Calculated properties

PBE+D3 gives CuGeO2 (space group Cmc21, no. 36) ((001) in-plane biaxial strain of -3%) a computed E_gap of 0.00 eV. SevenNet-l3i5 (machine-learned potential) predicts that Al2NbTi3C2 (space group P-3m1, no. 164) (P-3m1 configuration, 0% heteroatomic pairs) has a mean atomic volume of 14.2 Å³/atom. DFT (r2SCAN) gives marcasite FeS2 a reciprocal of the direction-averaged inverse hole effective mass of 0.782 m_e. DFT (PBE) predicts that SnZnLi2S4 (space group I-42m, no. 121) (-0.75% [100] uniaxial strain) has a mean atomic volume of 21.6 Å³/atom. DFT (r2SCAN) predicts that W (space group Im-3m) has a mean atomic volume of 15.9 Å³/atom. As measured, it has a volume of 15.85 Å³/atom (298 K, diffraction). DFT (PBE) gives Cu2La (space group P6/mmm, no. 191) a mean atomic volume of 20.8 Å³/atom. Experimentally, it has a volume of 20.76 Å³/atom (diffraction). HSE06@PBE predicts that a sheet of WTe2 (-3% uniaxial strain along a shortest lattice vector) (remark: doubtful: the step to a band edge, which was taken from another method's bands, may not hold here) has a conduction band minimum below the vacuum level of 3.16 eV. DFT (PBEsol) gives ordered Zr0.5Ti0.5S2 (space group I-4m2, no. 119) (remark: doubtful) an electronic density of states near the Fermi level (within about 0.2 eV) of 0.101 states/eV per atom.